First-principles data

formula & symmetry & method & remark & result & expt. \\
\hline
C13H13N5O & P-1 & HSE06 & - & calculated direct band gap 4.30 eV; calculated energy gap including spin-orbit interaction 4.25 eV & - \\
Rb2WBr4Cl2 & C2/m & r2SCAN+U+rVV10 & - & calculated direct band gap 1.49 eV; calculated energy gap including spin-orbit interaction 1.41 eV & - \\
C22H22N4NiO4 & P-1 & HSE06 & - & calculated direct band gap 2.98 eV & - \\
NiAl2Br8 & C2/c & HSE06 & - & calculated direct band gap 3.57 eV & - \\
Pb2HgO2F2 & C2/m & HSE06 & - & calculated direct band gap 3.83 eV; calculated energy gap including spin-orbit interaction 3.48 eV; calculated lowest direct bandgap including spin-orbit interaction 3.70 eV & - \\
Cs2Rb3Br5 & C2/m & HSE06 & - & calculated direct band gap 5.20 eV; calculated energy gap including spin-orbit interaction 5.07 eV; calculated lowest direct bandgap including spin-orbit interaction 5.07 eV & - \\
K3InCl6 & P21/c & HSE06 & - & calculated direct band gap 5.02 eV; calculated energy gap including spin-orbit interaction 5.02 eV & - \\
C8H6ClF3N2O4 & P-1 & HSE06 & - & calculated direct band gap 4.25 eV; calculated energy gap including spin-orbit interaction 4.25 eV & - \\
Nd2Hf2O5S2 & I4/mmm & HSE06 & 4f levels left out & calculated direct band gap 3.35 eV; calculated energy gap including spin-orbit interaction 3.27 eV; calculated lowest direct bandgap including spin-orbit interaction 3.27 eV & - \\
rocksalt yttrium nitride & Fm-3m & GW (G₀W₀@r2SCAN) & - & calculated direct band gap 1.57 eV; QP renormalization factor Z_VBM 0.74; renormalisation factor Z at the conduction-band minimum 0.79; calculated energy gap including spin-orbit interaction 1.10 eV; calculated lowest direct bandgap including spin-orbit interaction 1.52 eV & smallest direct gap 1.45 eV (powder, optical absorption edge), band gap 1.5 eV \\
Na2InNpCl8 & P-1 & HSE06 & - & calculated direct band gap 2.43 eV & - \\
C12H12BrP & C2/m & HSE06 & - & calculated direct band gap 3.98 eV; calculated energy gap including spin-orbit interaction 3.91 eV & - \\
CrTi3Se6 & R-3 & HSE06 & - & calculated direct band gap 0.58 eV & - \\
RbBr·H2O & Pmma & HSE06 & - & calculated direct band gap 5.58 eV; calculated energy gap including spin-orbit interaction 5.46 eV; calculated lowest direct bandgap including spin-orbit interaction 5.46 eV & - \\
KTl2CrBr6 & R-3 & HSE06 & - & calculated direct band gap 2.82 eV; calculated energy gap including spin-orbit interaction 2.59 eV & - \\
Ba5Pt2O9(O2) & C2/c & HSE06 & - & calculated direct band gap 1.09 eV & - \\
NH4FeCl4 & I41/a & HSE06 & - & calculated direct band gap 3.64 eV & - \\
AgScW2O8 & P1 & HSE06 & - & calculated direct band gap 3.61 eV; calculated energy gap including spin-orbit interaction 3.35 eV; calculated lowest direct bandgap including spin-orbit interaction 3.51 eV & - \\
Tl5Se2I & I4/mcm & HSE06 & - & calculated direct band gap 1.03 eV; calculated energy gap including spin-orbit interaction 0.85 eV; calculated lowest direct bandgap including spin-orbit interaction 0.85 eV & - \\
KGdP2O7·2H2O & P21/c & HSE06 & - & calculated direct band gap 6.83 eV & - \\
KAcSnS4 & P21/m & r2SCAN+rVV10 & - & calculated direct band gap 2.69 eV; calculated energy gap including spin-orbit interaction 2.63 eV & - \\
LaV3O9 & P21/m & HSE06 & - & calculated direct band gap 4.22 eV; calculated energy gap including spin-orbit interaction 4.20 eV & - \\
tetragonal calcium manganite & - & HSE06 & - & calculated direct band gap 2.14 eV & CaMnO3 (Pnma): band gap 1.55 eV (onset of optical conductivity) \\
Ba7Br2Cl12 & P-6 & HSE06 & - & calculated direct band gap 5.92 eV; calculated energy gap including spin-orbit interaction 5.79 eV; calculated lowest direct bandgap including spin-orbit interaction 5.79 eV & - \\
La9Ni5O19 & Fmm2 & HSE06 & - & calculated direct band gap 1.72 eV & - \\
Ta3SeCl7 & P3m1 & HSE06 & - & calculated direct band gap 1.64 eV; calculated energy gap including spin-orbit interaction 1.65 eV; calculated lowest direct bandgap including spin-orbit interaction 1.65 eV & - \\
K2Mg3F8 & C2/m & HSE06 & - & calculated direct band gap 8.84 eV; calculated energy gap including spin-orbit interaction 8.71 eV & - \\
HoErO2S & P3m1 & HSE06 & 4f levels left out & calculated direct band gap 4.31 eV & - \\
Cs2TaI2Br4 & I4/mmm & HSE06 & - & calculated direct band gap 1.03 eV & - \\
MgCd3Te4 & I-42m & GW (G₀W₀@r2SCAN) & - & calculated direct band gap 2.36 eV; QP renormalization factor Z_VBM 0.77; renormalisation factor Z at the conduction-band minimum 0.80; calculated energy gap including spin-orbit interaction 2.10 eV; calculated lowest direct bandgap including spin-orbit interaction 2.10 eV & - \\
C8H5ClN4 & P-1 & r2SCAN+rVV10 & - & calculated direct band gap 2.95 eV & - \\
LiSiB6 & Cmce & HSE06 & - & calculated direct band gap 2.90 eV; calculated energy gap including spin-orbit interaction 2.36 eV & - \\